{"formula": "ordered CdS0.6Se0.2Te0.2", "sg": "Imm2, No. 44", "xc": "HSE06", "theoretical E_g [eV]": 1.34}
{"formula": "IrNi", "sg": "P4/mmm, No. 123", "xc": "HSE06", "theoretical E_g [eV]": 0.00}
{"formula": "diindium trisulfide", "sg": "I41md, No. 109", "lab value": "In2S3 (β, I41/amd): band gap = 2.0 eV (direct)", "xc": "r²SCAN", "theoretical E_g [eV]": 2.29}
{"formula": "Ga3TeSe2", "sg": "Cm, No. 8", "case": "+1% (001) biaxial strain", "xc": "mTASK", "theoretical E_g [eV]": 1.90}
{"formula": "LaAlSi", "sg": "P-6m2", "xc": "r²SCAN", "theoretical E_g [eV]": 0.00}
{"formula": "scandium sesquiselenide", "sg": "Immm, No. 71", "case": "+1% uniaxial deformation along [010]", "lab value": "unstrained Sc2Se3 (Fddd): band gap = 2.13 eV", "xc": "LDA", "theoretical E_g [eV]": 0.54}
{"formula": "CNH6F", "sg": "R3m", "case": "+1.5% biaxial strain in the (0001) plane, other dimensions held", "xc": "TM", "theoretical E_g [eV]": 5.92}
{"formula": "Sr2CaGaN3", "sg": "P4/mmm, No. 123", "xc": "HSE06", "theoretical E_g [eV]": 0.39}
{"formula": "TlLiCa3O4", "sg": "Cm, No. 8", "xc": "HSE06", "theoretical E_g [eV]": 3.27}
{"formula": "ordered Cd0.5Hg0.5S", "sg": "P3m1, No. 156", "xc": "v2-sregTM", "theoretical E_g [eV]": 0.39}
{"formula": "Fe5Pb", "sg": "P-3m1, No. 164", "xc": "WC", "theoretical E_g [eV]": 0.00}
{"formula": "PbCdBr2I2", "sg": "C2/m, No. 12", "case": "under +1.12% shear between [010] and [001]", "xc": "HISS", "theoretical E_g [eV]": 3.77}
{"formula": "Hg4O2TeS", "sg": "Cm, No. 8", "xc": "HISS", "theoretical E_g [eV]": 0.00}
{"formula": "K4NiSb2S8", "sg": "P-1, No. 2", "case": "in the K4NiP2S8 lattice", "xc": "r²SCAN", "theoretical E_g [eV]": 1.27}
{"formula": "dilithium peroxide", "sg": "P-6m2, No. 187", "lab value": "LiO (P63/mmc): optical gap = 3.0 eV (powder, 295 K, UV/Vis diffuse reflectance)", "xc": "HSE06", "theoretical E_g [eV]": 3.94}
{"formula": "Y2Zn2NiPtGe4", "sg": "C222", "xc": "HSE03", "theoretical E_g [eV]": 0.00}